1. BiScO$_3$ (space group Pnma): r2SCAN volume 13.1 Å³ per atom; vs expt.: BiScO3 (C2): volume 13.73 Å³/atom (diffraction)
2. ThRuBN (space group P4/nmm): r2SCAN volume 13.7 Å³ per atom
3. Ag$_2$PtBr$_6$ (space group P-31m): r2SCAN+rVV10 volume 25.4 Å³ per atom
4. fluorite-type PtAl$_2$: r2SCAN volume 17.1 Å³ per atom; vs expt.: volume 17.20 Å³/atom (diffraction)
5. CsGaH4 (space group P213): r2SCAN volume 19.6 Å³ per atom
6. Y$_2$HgS$_4$ (space group Fd-3m): r2SCAN volume 25.6 Å³ per atom
7. KCu$_2$S$_2$ (space group I4/mmm): r2SCAN+rVV10 volume 18.7 Å³ per atom
8. CaMnNiGe$_2$ (space group P4/nmm): r2SCAN volume 17.5 Å³ per atom
9. K$_5$V$_3$F$_{20}$ (space group P-1): r2SCAN+rVV10 volume 14.4 Å³ per atom
10. MgS (space group P3m1): r2SCAN volume 21.8 Å³ per atom; vs expt.: MgS (Fm-3m): volume 17.61 Å³/atom (diffraction)
11. YPt$_3$H$_4$ (space group P6$_3$/mmc): r2SCAN volume 10.6 Å³ per atom
12. Li$_2$NiH$_2$ (space group I4/mmm): r2SCAN volume 8.4 Å³ per atom